| Compound | Symmetry | Case | Method | Remark | Result | experiment |
|---|---|---|---|---|---|---|
| Cu2SiO4 | I-42d | (001)-plane biaxial strain: -0.8% | GGA-PBEsol | - | density of states N(E) averaged over approximately EF ± 0.4 eV 0.762 states/eV per atom; spin polarization around the Fermi energy -34.83 %; maximum local spin moment 0.531 μ_B; strain energy per atom 0.090 meV atom⁻¹; average in-plane stress (σxx + σyy)/2 (tensile > 0) -0.117 GPa | - |
| TiAlCo2 intermetallic | P4/mmm | - | MS2 | - | density of states N(E) averaged over approximately EF ± 0.4 eV 0.330 states/eV per atom; spin polarization around the Fermi energy 85.90 %; maximum local spin moment 0.849 μ_B | TiAlCo2 (Fm-3m): ordered moment = 0.35 μB (for Co) |
| titanium molybdenum zirconium nitride (Ti2MoZr6N3) | C2/m | uniaxial strain ∥ [010]: -3%, transverse dimensions constant | GGA-PBEsol | - | density of states N(E) averaged over approximately EF ± 0.4 eV 0.721 states/eV per atom; strain energy per atom 9.353 meV atom⁻¹; axial stress under uniaxial loading (tensile positive) -6.185 GPa | - |
| CdAu5Ag2 intermetallic | Immm | - | MS-PBEl | - | density of states N(E) averaged over approximately EF ± 0.4 eV 0.295 states/eV per atom | - |
| strontium iridium cadmium silicide (Sr2Ir2CdSi) | P4mm | - | OFR2 | - | density of states N(E) averaged over approximately EF ± 0.4 eV 0.305 states/eV per atom | - |
| magnesium hafnium arsenide (MgHfAs2) | C2/m | - | LDA (VWN) | - | density of states N(E) averaged over approximately EF ± 0.4 eV 0.209 states/eV per atom | - |
| Ti2RhAl8 intermetallic | P4/mmm | - | PBEsol+SOC | - | density of states N(E) averaged over approximately EF ± 0.4 eV 0.462 states/eV per atom | - |
| In4Te3N | Pm-3m | - | HSE | - | density of states N(E) averaged over approximately EF ± 0.4 eV 0.333 states/eV per atom | - |
| La3LuLi4O4 | I4mm | - | optPBE-vdW | - | density of states N(E) averaged over approximately EF ± 0.4 eV 0.505 states/eV per atom | - |
| hafnium molybdenum tin sulfide (HfMoSn2S8) | C2/m | (010)-plane biaxial strain: +0.75% | r²SCAN | - | density of states N(E) averaged over approximately EF ± 0.4 eV 0.434 states/eV per atom; strain energy per atom 0.712 meV atom⁻¹; average in-plane stress (σxx + σyy)/2 (tensile > 0) 0.689 GPa | - |
| ScMnAu4 intermetallic | P4/mmm | - | GGA-PBEsol | - | density of states N(E) averaged over approximately EF ± 0.4 eV 0.356 states/eV per atom; spin polarization around the Fermi energy 3.96 %; maximum local spin moment 3.909 μ_B | - |
| ordered TiMoS2.5Se1.5 | P3m1 | [11-20], [1-100] shear strain component = +1.12% | LDA | - | density of states N(E) averaged over approximately EF ± 0.4 eV 0.294 states/eV per atom; strain energy per atom 0.420 meV atom⁻¹; shear stress 0.630 GPa | - |
| magnesium ruthenium oxide (MgRuO4) | Pnc2 | (001)-plane biaxial strain: -0.8% | r2SCAN-L | - | density of states N(E) averaged over approximately EF ± 0.4 eV 0.657 states/eV per atom; strain energy per atom 1.022 meV atom⁻¹; average in-plane stress (σxx + σyy)/2 (tensile > 0) -1.783 GPa | - |
| TaNbPt2Pd8 | C2/m | +1.5% uniaxial strain along [100] | vdW-DF-cx | - | density of states N(E) averaged over approximately EF ± 0.4 eV 0.640 states/eV per atom | - |
| silver iron vanadium sulfide (Ag2FeVS4) | Amm2 | - | vdW-DF-C09 | not the ground state | density of states N(E) averaged over approximately EF ± 0.4 eV 0.681 states/eV per atom; spin polarization around the Fermi energy 23.60 %; maximum local spin moment 2.869 μ_B | - |
| PtAg | Fddd | - | LDA | - | density of states N(E) averaged over approximately EF ± 0.4 eV 0.871 states/eV per atom | - |
| PtNi2Si | I4/mcm | - | r2SCAN-L | - | density of states N(E) averaged over approximately EF ± 0.4 eV 0.549 states/eV per atom | - |
| CaMgAg2Zn intermetallic | F222 | - | BEEF-vdW | - | density of states N(E) averaged over approximately EF ± 0.4 eV 0.478 states/eV per atom | - |
| Sr6In2GaSi3 | C2 | - | SG4 | - | density of states N(E) averaged over approximately EF ± 0.4 eV 0.472 states/eV per atom; energy of mixing ΔE_mix (reference states: Sr2InSi and Sr2GaSi, both in space group Amm2) 2.862 meV atom⁻¹ | - |
| ordered WIn0.5Ga0.5O4 | Imm2 | - | LDA | doubtful: a missing or small moment may come from starting with too little spin, or none | density of states N(E) averaged over approximately EF ± 0.4 eV 0.445 states/eV per atom | - |
| VPd2Pt intermetallic | P4/mmm | - | WC | - | density of states N(E) averaged over approximately EF ± 0.4 eV 1.028 states/eV per atom; spin polarization around the Fermi energy 71.70 %; maximum local spin moment 1.327 μ_B | - |
| scandium yttrium nitride (Sc6YN7) | I4/mmm | - | N12 | - | density of states N(E) averaged over approximately EF ± 0.4 eV 0.047 states/eV per atom | - |
| Au2SnBi2 | P21/m | - | HSE | - | density of states N(E) averaged over approximately EF ± 0.4 eV 0.355 states/eV per atom | - |
| A15 AlMo3 | Pm-3n | - | TM | - | density of states N(E) averaged over approximately EF ± 0.4 eV 0.436 states/eV per atom | - |
| HfCuAl2 intermetallic | C2/m | - | optPBE-vdW | - | density of states N(E) averaged over approximately EF ± 0.4 eV 0.384 states/eV per atom | - |
| Pd3Mg2In | P-3m1 | - | HSEsol | - | density of states N(E) averaged over approximately EF ± 0.4 eV 0.295 states/eV per atom | - |
| zinc telluride | P63/mmc | - | WC | - | density of states N(E) averaged over approximately EF ± 0.4 eV 0.372 states/eV per atom | - |
| anti-rutile dititanium nitride | - | - | GGA-PBEsol | - | density of states N(E) averaged over approximately EF ± 0.4 eV 0.504 states/eV per atom; highest Γ-point phonon frequency of the simulation cell 657.2 cm^-1 | - |
| manganese platinum nitride (Mn3PtN) | P-4m2 | - | rev-vdW-DF2 | - | density of states N(E) averaged over approximately EF ± 0.4 eV 0.859 states/eV per atom; maximum local spin moment 2.749 μ_B | - |
| FeIr3 intermetallic | P4/mmm | (001)-plane biaxial strain: +1.5% | PBEsol+SOC | - | density of states N(E) averaged over approximately EF ± 0.4 eV 1.103 states/eV per atom; maximum local spin moment 2.361 μ_B; maximum on-site orbital magnetic moment (absolute value) 0.113 μ_B | - |
| ordered Hf1.75Zr0.25Al | Cm | - | r²SCAN | - | density of states N(E) averaged over approximately EF ± 0.4 eV 0.603 states/eV per atom; highest Γ-point phonon frequency of the simulation cell 337.0 cm^-1; energy of mixing ΔE_mix (reference states: Zr2Al and Hf2Al, both in space group P-62m) 4.097 meV atom⁻¹ | - |
| W3Pt intermetallic | P2/m | - | r2SCAN+SOC | - | density of states N(E) averaged over approximately EF ± 0.4 eV 0.697 states/eV per atom | - |